Computed values

MACE-MPA-0 (machine-learned potential) run on Ni2W (Cmcm), biaxially strained by -1% in the (001) plane finished: atomic volume = 12.4 Å^3/atom
DFT (LDA) run on TeO2 (C2/c) finished: harmonic average of the effective mass of holes over crystal directions = 0.973 m0
PBEsol+SOC run on NiMoF6 (R-3) finished: largest atomic spin magnetic moment = 1.521 μ_B, maximum absolute local orbital moment = 0.143 μ_B
PET-MAD-S 1.6 (machine-learned potential) run on In3Rh2Ru (I4/mmm), ε_biax = +2.25% in the (001) plane, all other strains zero finished: strain-induced change in total energy = 16.64 meV atom⁻¹, mean in-plane normal stress in the tension-positive convention = 6.872 GPa
DFT-PBEsol run on P3-VNaS2, +1% uniaxial deformation along [11-20] (remark: not the ground state) finished: atomic volume = 17.6 Å^3/atom [experiment: unstrained VNaS2 (R3m): volume = 16.98 Å³/atom (diffraction)]
DFT-PBEsol run on NaAg2YCl6 (R3) finished: εs = 8.8
r²SCAN+D3(BJ) run on C7H10N2O2 (P-1) finished: unit-cell parameter a = 5.921 Å, cell parameter along the b axis = 6.068 Å, unit-cell parameter c = 10.71 Å, calculated density = 1.481 g cm⁻³, mean nearest-neighbor separation = 1.121 Å, minimum first-shell distance around C = 1.085 Å
DFT (LDA) run on Sn2WS4Se2 (C2/m) finished: density of electronic states g(E) within roughly 0.2 eV on either side of the Fermi level = 0.495 states/eV per atom